First-principles data

Q: What does DFT (LDA) give for rock-salt BaS in Fm-3m?
A: The calculated Eg is 1.90 eV.
Experimentally, BaS (Fm-3m) has a band gap of 3.81 eV (NaCl structure, 2 K, indirect, X-Gamma).

Q: What does DFT-PBEsol give for the NbWSi₄ (100) surface in Cmmm (film 6.9 angstroms in thickness)?
A: The calculated Eg is 0.00 eV.

Task: estimate the DFT-PBE result for the (100) surface of SnSi2C3 in Imm2 (4.9 Å film).
Answer: calculated Eg 0.00 eV

Q: What does DFT-r2SCAN give for the In₂GaPAs₂ (112̄0) surface in P3m1 (film 4.2 angstroms in thickness)?
A: The calculated Eg is 1.97 eV.

Task: estimate the rev-vdW-DF2 result for AgP₂VSe₆ in C2 (remark: doubtful: the cells may differ in a second way, such as a distortion that only some of them made, so their differences needn't come from the stated change).
Answer: calculated Eg 0.00 eV

Task: estimate the revPBE result for gold monoselenide in C2/m.
Answer: calculated Eg 0.00 eV
Experiment gives it a band gap of 0.6 eV (α, bulk).

Task: estimate the DFT-PBE result for the ordered Zr₁.₅Ti₀.₅N (010) surface in Amm2 (film 7.7 angstroms in thickness).
Answer: calculated Eg 0.00 eV

Task: estimate the PBE0 result for cubic SrZrO3 in Pm-3m.
Answer: calculated Eg 5.65 eV

Q: What does GLLB-SC give for the tetragonal zirconium dioxide (100) surface (film 7.2 angstroms in thickness)?
A: The calculated Eg is 6.53 eV.
Experiment gives bulk ZrO2 (tetragonal, P42/nmc) a band gap of 5.8 eV.

Q: What does DFT-PBEsol give for LuBiV2O8 in I-4?
A: The calculated Eg is 2.30 eV.

Q: What does r2SCAN+rVV10 give for MoPt in Pmma?
A: The calculated Eg is 0.00 eV.

Q: What does LAK give for Bi₂Te₂Se in R3̄m?
A: The calculated Eg is 0.46 eV.
In experiments on it, the band gap is 0.3 eV (kawazulite, rhombohedral tetradymite-type, single crystal, 295 K, infrared reflectance with Kramers-Kronig analysis).